Simulation summary

Experiment gives Lu2SiO5 (P21/c) a volume of 12.04 Å³/atom (diffraction). With r2SCAN+rVV10, we obtain for Lu2SiO5 [P21/c] a V/N of 12.0 Å³/atom.
Calculations on tetragonal Na2SrAl2SiO4(PO4)2 [#142] with HSE yield a computed energy gap of 6.99 eV.